Q: What does r2SCAN meta-GGA give for a dilute Y solute in Pd2B (Pnnm)?
A: The heat of solution of yttrium on the palladium sublattice is -0.51 eV, the solution energy of Y on the Pd site at saturation is 2.28 eV, the misfit volume of substitutional yttrium on the palladium sublattice is 11.5 Å³ and the Y–vacancy binding energy for Y on the Pd site is 1.13 eV.

Task: estimate the r2SCAN meta-GGA result for Fe7Ir (Im-3m).
Answer: maximum local magnetic moment 2.92 Bohr magnetons, magnetic polarization J 2.38 T, magnitude of the spin polarization at the Fermi level 66 % and energy advantage of parallel spin alignment over the best alternative arrangement 159 meV per magnetic atom

Q: What does r2SCAN meta-GGA give for the (102) face of divanadium carbide (Pbcn, no. 60)?
A: The γ_surf is 3.20 J/m^2.

Task: estimate the HSE06 with spin-orbit coupling where it matters, averaged at 300 K, over all directions result for CuYTe2 (P2/m, no. 10).
Answer: ⟨mh*⟩ (HSE06) 0.30 mₑ

Q: What does r2SCAN meta-GGA give for FeNiCuGe2 (Pmma) (remark: with most of the surface rearranged)?
A: The elongation of the Wulff polyhedron is 1.03, the flatness of the Wulff polyhedron is 1.006, the weighted surface energy γ̄ (Wulff shape) is 1.42 J/m^2, the formation energy at a particle size of 5 nm is 0.060 eV atom⁻¹ and the sphericity (Wulff construction) is 0.97.

Task: estimate the r2SCAN+rVV10 result for Ti2CS (P63/mmc, no. 194).
Answer: average volume per atom 12.4 Å³/atom
In the lab, it shows a volume of 12.49 Å³/atom (diffraction).

Q: What does r2SCAN meta-GGA give for CuErBaS3 (Cmcm, no. 63) (remark: another defect is cheaper)?
A: The lowest formation energy of an AB + BA antisite defect pair is 2.98 eV.

Task: estimate the r2SCAN meta-GGA result for CuTi2Sb3 (P-4m2, no. 115).
Answer: ΔEf -0.33 eV atom⁻¹

Q: What does r2SCAN, with faces that a learned potential relaxed and DFT didn't give for Sc4S3 (Cmmm)?
A: The E_f (5 nm NP, from slabs relaxed by MLIP, not DFT) is -1.645 eV atom⁻¹.

Q: What does r2SCAN meta-GGA give for Al4RhCeSi2 (P4/mmm, no. 123) (remark: the magnetic order is undecided)?
A: The net magnetic moment μ is 0.12 μ_B/atom.

Task: estimate the the study of adsorption in HSE06 (starting from r2SCAN's structures) result for the (10-12) face of CdMg2O3 (P-3m1, no. 164) (remark: at this coverage).
Answer: hydrogen adsorption energy calculated with the HSE06 hybrid functional 0.36 eV

Task: estimate the r2SCAN meta-GGA result for As2TeSe2 (P21/c).
Answer: computed band-gap energy 1.47 eV
As measured, As2TeSe2 (amorphous) has an optical gap of 1.01 eV (optical absorption edge).

Task: estimate the r2SCAN meta-GGA result for the (110) face of ordered Ga0.5Al0.5O (Ima2, no. 46).
Answer: γ_surf 0.51 J/m^2

Q: What does r2SCAN meta-GGA give for Sr2Pt3O8 (C2/m)?
A: The net magnetic moment μ is 0.00 μ_B/atom.

Task: estimate the r2SCAN+rVV10 result for La3SnC (Pm-3m).
Answer: net magnetic moment μ 0.00 μ_B/atom

Task: estimate the r2SCANh result for Sn4CrCa23O32 (P2/m, no. 10) (remark: the magnetic order is undecided).
Answer: net magnetic moment μ 0.07 μ_B/atom

Q: What does r2SCAN meta-GGA give for L12 Ag3Au (Pm-3m)?
A: The computed band-gap energy is 0.00 eV.

Q: What does r2SCAN+rVV10, against HSE06's band edges give for Cd(i) in tetraarsenic trisulfide (Pnma, no. 62) (remark: relaxed again to a volume 9% larger than its try's)?
A: The defect donor level below the conduction band edge is 0.96 eV, the acceptor level position above Ev is 2.21 eV and the min(ET − EV, EC − ET) for the deepest defect level is 0.96 eV.

Q: What does r2SCAN with independent particles and G0W0's gap, where absorption reaches 1 per μm give for benitoite-type BaSi4O9 (gap: G0W0, wavelength: 193, thickness: 500) (remark: by direct transitions alone, 1.42 eV above the indirect gap)?
A: The photon energy at which the absorption coefficient reaches 1 μm⁻¹ is 9.07 eV.

Q: What does r2SCAN meta-GGA give for Ti3Si (P42/n, no. 86)?
A: The net magnetic moment μ is 0.00 μ_B/atom.

Task: estimate the r2SCAN meta-GGA result for orthorhombic strontium plumbate.
Answer: computed band-gap energy 1.00 eV
In the lab, it shows a band gap of 1.76 eV (optical).

Task: estimate the the study of adsorption in HSE06+D4 (starting from r2SCAN's structures) result for the (01-18) face of Hf4CN3 (R-3m, no. 166).
Answer: hydrogen adsorption energy E_ads at the HSE06-D4 level -0.63 eV

Q: What does RPBE give for the (103) surface of BaPd5As2 (Immm)?
A: The WF is 3.91 eV.

Q: What does r2SCAN+rVV10 give for Ti3GaN4 (Pm-3m, no. 221)?
A: The density is 5.87 g/cm3, the E_hull (compound itself excluded from the hull) is 233 meV atom⁻¹, the E_coh per atom is 6.08 eV atom⁻¹ and the total density of states (TDOS) at EF is 0.40 per eV per atom.